First-principles data

open-framework silicon (Si24)
functional: SCC-DFTB (tight binding)
theoretical direct gap E_g,dir: 1.542 eV
observed: smallest direct gap 1.51 eV (single crystal, optical absorption)

CoTi2P2Cl2 in Cm
functional: GGA-PBE
density of states within about 0.2 eV of the Fermi energy: 0.790 states/eV per atom

YMgGe in Cmcm
functional: GGA-PBE
mass density: 4.555 g/cm^3
mean nearest-neighbour (NN) spacing: 2.871 Å
lattice parameter a: 4.230 Å
b: 10.62 Å
c lattice constant: 6.030 Å
mean Mg-site bond distance (CN = 10): 3.083 Å

ScHf2TaO8 in I-4, +3% (001) biaxial strain
functional: PET-OMat-S (machine-learned potential)
atomic volume: 12 Å³ per atom

YInNb2S4Se4, 2D sheet
functional: r²SCAN
remark: doubtful
electron affinity: 5.5 eV

ordered Zr0.25Hf0.75O2 in Cmmm, sheared by +5.4% between the [001] and [100] axes
functional: GGA-PBE
remark: doubtful
hole effective mass (harmonic mean over directions): 2.147 m_e

LiSbS2 in Pmmm, 8 GPa
functional: GGA-PBEsol
density of states within about 0.2 eV of the Fermi energy: 0.326 states/eV per atom
avg. Fermi velocity v_F: 5.610 10⁵ m/s

Dy3Co2Si2 in Pbcm
functional: GGA-PBE
atomic volume: 19 Å³ per atom

tetragonal germanium disulfide in I-42d, -1% (110) biaxial strain
functional: PET-OMAD-S (machine-learned potential)
atomic volume: 23 Å³ per atom
observed: unstrained GeS2 (I-42d): volume 22.88 Å³/atom (diffraction)

ordered Zn0.5Hg0.5I2 in P-4m2, uniaxially strained by -0.8% along [100]
functional: PBE+D3(BJ)
atomic volume: 38 Å³ per atom

ordered Ga0.5Al0.5N in Cm
functional: HSE06@PBE
theoretical direct gap E_g,dir: 4.049 eV

ScBiGa2O6 in R3
functional: SevenNet-0+D3(BJ) (machine-learned potential)
elastic modulus C44: 57.22 GPa
Poisson's ratio (Voigt–Reuss–Hill average): 0.311
longitudinal sound velocity v_l (polycrystalline): 5.648 km/s
v_t (polycrystal): 2.959 km/s
θ_D from elastic constants: 437.1 K

CdZn4S4Te in R3m
functional: PBEsol+D3(BJ)
ΔE_f: -0.6 eV/atom

MnGa4 in Im-3m, +2.4% (001) biaxial strain
functional: GGA-PBEsol
density of states within about 0.4 eV of the Fermi energy: 0.373 states/eV per atom
largest single-site spin moment (m_max): 1.151 μB
average in-plane stress (σ_xx + σ_yy)/2 (tensile > 0): 4.425 GPa
observed: unstrained MnGa4 (cubic PtHg4 type, Im-3m): ordered moment 0.8 μB (for Mn, 1.5 K, neutron powder diffraction)

LiFeN in P63mc, -0.75% uniaxial strain along [0001]
functional: HSE06
theoretical energy gap: 0.9 eV

W2MoS3Se3 in Cm
functional: optB88-vdW
theoretical energy gap: 1.0 eV

marcasite iron disulfide in Pnnm, -2% (001) biaxial strain
functional: HSE06
theoretical direct gap E_g,dir: 2.728 eV

Au2IrV2C5 in Imm2
functional: GGA-PBE
net magnetic moment μ: 0.0 μ_B/atom

Mo4AlC3 in P63/mmc, uniaxially strained by +1.5% along [11-20]
functional: r²SCAN
atomic volume: 12 Å³ per atom

Nb2W5 in C2/m, -0.5% (010) biaxial strain
functional: GGA-PBEsol
atomic volume: 16 Å³ per atom

RuIrSi4 in R-3m
functional: optB86b-vdW
remark: doubtful: it relaxed to a cell whose proportions differ from the given one's by over 8%
density of states within about 0.2 eV of the Fermi energy: 0.403 states/eV per atom

hexagonal diamond (carbon), +0.8% (0001) biaxial strain
functional: GGA-PBE
atomic volume: 6 Å³ per atom
observed: unstrained C (P63/mmc): volume 5.56 Å³/atom (diffraction)

ordered HgS0.5Te0.5 in P3m1
functional: PET-MAD-S 1.6+D3(BJ) (machine-learned potential)
elastic modulus C44: 10.69 GPa
Poisson's ratio (Voigt–Reuss–Hill average): 0.372
longitudinal sound velocity v_l (polycrystalline): 2.885 km/s
v_t (polycrystal): 1.303 km/s
θ_D from elastic constants: 140.5 K

KLiTa2O6 in Pmm2, -0.8% uniaxial strain along [010]
functional: GGA-PBE
effective mass of electrons: 0.48 m_e

rutile zinc fluoride in P42/mnm
functional: GGA-PBE
mass density: 4.673 g/cm^3
mean nearest-neighbour (NN) spacing: 2.067 Å
lattice parameter a: 4.803 Å
c lattice constant: 3.185 Å
mean Zn-site bond distance (CN = 6): 2.072 Å
observed: density 4.9 g/cm³ (tetragonal), a = 4.7, c = 3.13 Å (rutile)

ordered In0.5Ga0.5N in P3m1
functional: GGA-PBE
Hill shear modulus: 69.45 GPa
E_VRH: 178.6 GPa
elastic modulus C11: 231.5 GPa
elastic modulus C12: 93.05 GPa
elastic modulus C13: 79.39 GPa

SnPbZrNbO6 in Imm2
functional: GGA-PBEsol
density of states within about 0.2 eV of the Fermi energy: 0.270 states/eV per atom

rhodium germanide in Pnma, uniaxially strained by +2.4% along [100]
functional: r²SCAN
remark: doubtful
distance from Ge to its farthest first-shell neighbor: 2.880 Å

Sr2ZrTiO6 in P4/mmm
functional: GGA-PBEsol
mass density: 5.246 g/cm^3
mean nearest-neighbour (NN) spacing: 2.134 Å
lattice parameter a: 4.030 Å
c lattice constant: 7.998 Å
mean Sr-site bond distance (CN = 12): 2.843 Å

IrCuAl3 in P3m1
functional: SCAN
remark: doubtful: it includes the strain energy of another functional's geometry
ΔE_f: -0.8 eV/atom

MnFePd3Ni3 in P-4m2
functional: GGA-PBEsol
remark: doubtful
spin polarization ratio near the Fermi energy: -41.87 %

cupric oxide in P63mc
functional: GGA-PBE
atomic volume: 12 Å³ per atom
observed: CuO (C2/c): volume 10.13 Å³/atom (diffraction)